Calculated properties

Crystal; Space group; System; Method; Remark; Result; lab value
Au₄Al₃; No. 139; -; GAM; -; N(E) within ~0.4 eV of E_F 0.228 states/eV per atom; -
ordered Mg₀.₂₅Zn₀.₇₅Se₀.₇₅Te₀.₂₅; No. 156; I incorporated on the Te sublattice (I_Te), 1/4 substitution; GAM; doubtful: it includes the strain energy of another functional's geometry; substitutional energy 0.71 eV; -
Au₅Zn₄Ge; No. 123; (110)-oriented surface, thickness t = 6.8 Å; PBEsol; -; vacuum work function 4.78 eV; -
RhSbO₄; No. 14; (010)-oriented surface, thickness t = 6.9 Å; r2SCAN+rVV10; -; E_vac − E_CBM 5.75 eV; -
ZrO2; C2/m; -; PBEsol; -; ΔE_f -3.40 eV/atom; ZrO2 (phase not stated): formation enthalpy = -258.2 kcal/mol (298 K)
Ta₆Co₇; No. 166; -; EAM (force field); -; lowest Γ-point phonon frequency excluding acoustic modes (imaginary reported as negative) 50.85 cm^-1; -
YSiTe₃; No. 162; sheet, 3-layer-thick film; rVV10; -; harmonic mean of the directional hole effective masses 0.261 mₑ; -
HfAuAg; P4/nmm; neutral Ag vacancy, 24-atom cell; PBEsol; -; N(E) within ~0.4 eV of E_F 0.420 states/eV per atom; -
YAu; No. 63; -; PET-OMat-S (machine-learned potential); -; mean atomic volume 24.0 Å^3/atom; YAu (Pm-3m): volume = 22.54 Å³/atom (diffraction)
Sr3BiO6; R-3; Ba substituting for Sr (site 2 of 2), 16.7% Ba; r²SCAN; -; "lattice parameter a 6.234 angstrom; lattice parameter c 14.81 angstrom; average of the 6 shortest interatomic distances from the doping site 2.821 angstrom; ΔV/V (per-atom volumes) 1.118 %"; -
V2CdCl6; C2/m; Nb substituting for V, 1 in 6; r2SCAN+rVV10; "not the ground state; doubtful: the cells may be in different spin or electronic states, so their differences needn't come from the stated change"; substitutional energy 1.47 eV; -
Mo₂P₃; No. 38; -; r²SCAN; -; "lattice parameter a 8.198 angstrom; lattice parameter b 3.313 angstrom; lattice parameter c 5.735 angstrom; D_calc 6.072 g/cm^3; mean nearest-neighbor separation 2.323 angstrom; P–neighbour distance averaged over the 4 closest atoms 2.386 angstrom"; -
BaPdSbO₆; No. 149; neutral interstitial Pd (Pdᵢ), 27 atoms/cell; TM; -; N(E) within ~0.4 eV of E_F 0.105 states/eV per atom; -
SrCa₂In₄O₉; No. 155; -; HSE06; -; ΔE_f -2.09 eV/atom; -
InGa₂Sb₃; No. 156; Si incorporated on the Sb sublattice (Si_Sb) (site 3 of 6), 1/18 substitution; LDA; -; substitutional energy 0.77 eV; -
Ti2Ge; P4/nmm; Mn substituting for Ti (5-fold site), 1 in 16; HSE06; doubtful: the cells may be in different spin or electronic states, so their differences needn't come from the stated change; "N(E) within ~0.4 eV of E_F 0.427 states/eV per atom; spin polarisation in the vicinity of the Fermi level -6.60 %; cell spin magnetic moment 4.534 μB"; -